Calculations on HfMnFe6Al4 [#12] with GGA-PBEsol yield an average distance between Mn and its 8 nearest neighbours of 2.487 angstrom and an average distance between Hf and its 8 nearest neighbours of 2.518 angstrom. Calculations on Sc2NO [C2/m] with r2SCAN meta-GGA yield a unit cell dimension a of 5.463 angstrom, a unit-cell edge length b of 3.155 angstrom, a cell length c of 5.496 angstrom, a ρ of 4.455 g cm⁻³, an average nearest-neighbor distance of 2.218 angstrom and an average distance between O and its 6 nearest neighbours of 2.273 angstrom. Calculations on LaZr2NbO8 [#82] with GGA-PBEsol yield a me* of 2.42 m₀. With r2SCAN+SOC, we obtain for Sn3Si4C3 [#160] (+3% isotropic strain within the (0001) plane) an average of the two in-plane principal stresses (tension taken as positive) of 5.272 GPa. With HSEsol, we obtain for delafossite silver indium oxide [#166] a computed smallest direct gap of 2.608 eV. Experimentally, it has a smallest direct gap of 3.0 eV (3-layer polytype, powder, diffuse reflectance). With PET-OMAD-S (machine-learned potential), we obtain for ordered CsCaAs0.5P0.5 [#99] (remark: without LO-TO splitting) a highest Γ-point phonon frequency of 236 cm⁻¹. With MACE-MPA-0 (machine-learned potential), we obtain for Cu3PdNi4 [#166] a formation energy from the elements of 0.03 eV per atom. Calculations on Bi4As2Se3 [#164] (-1% uniaxial deformation along [1-100]) with B3LYP yield a computed smallest direct gap of 1.215 eV.